First-principles data

| Compound | Symmetry | Case | Functional | Remark | Result | measured |
|---|---|---|---|---|---|---|
| VPO5 | C2/m | +1.5% shear strain between [010] and [100] | PET-OMAD-S (machine-learned potential) | - | energy relative to the unstrained structure 0.054 meV per atom; shear stress τ 0.080 GPa | - |
| rock salt barium sulfide | Fm-3m, no. 225 | - | r2SCAN | without LO-TO splitting | top zone-centre optical mode 148 cm⁻¹ | highest zone-centre phonon 150 cm⁻¹ (infrared reflection TO mode) |
| CrPCl | P3m1, no. 156 | - | rev-vdW-DF2 | - | electron effective mass 1.10 m₀ | - |
| wurtzite CdTe | P63mc | +1.6% biaxial strain in the (0001) plane, other dimensions held | WC | - | frequency of the lowest Γ-point optical mode (negative values denote imaginary frequencies) 25.38 cm⁻¹ | - |
| B2 AuMg | Pm-3m | - | PBEsol | - | density of states within about 0.2 eV of the Fermi energy 0.282 states/eV per atom; Fermi-surface average of v_F 13.43 10⁵ m/s | - |
| GaAl6As6Sb | R3m, no. 160 | -1% biaxial strain in the (0001) plane | PBE | - | unit-cell edge length a 4.065 Å; lattice constant c 70.75 Å; volumetric mass density 3.951 g/cm^3; mean nearest-neighbour distance 2.490 Å; shortest Al nearest-neighbour distance 2.479 Å; longest Al bond length in the first coordination shell 2.585 Å | - |
| MgGdFe4 | F-43m, no. 216 | - | WC | not the ground state | net spin moment 2.3 μB per atom | - |
| Ti2SiGe | Pmmm, no. 47 | +2% biaxial strain in the (001) plane | PBE | - | unit-cell edge length a 3.739 Å; unit-cell parameter b 3.867 Å; lattice constant c 4.322 Å; volumetric mass density 5.219 g/cm^3; mean nearest-neighbour distance 2.690 Å; shortest Ti nearest-neighbour distance 2.690 Å | - |
| cubic perovskite yttrium orthoaluminate | Pm-3m, no. 221 | - | PBE0@PBE | - | theoretical band gap 5.4 eV | - |
| La6AlPb | P4/mmm | - | PBE | without LO-TO splitting | top zone-centre optical mode 169 cm⁻¹ | - |
| Li6CO | P-6m2, no. 187 | - | PBEsol | - | theoretical band gap 0.0 eV | - |
| ScPb2BiS6 | Fm-3m | - | PET-MAD-S 1.6 (machine-learned potential) | - | frequency of the lowest Γ-point optical mode (negative values denote imaginary frequencies) -167.4 cm⁻¹ | - |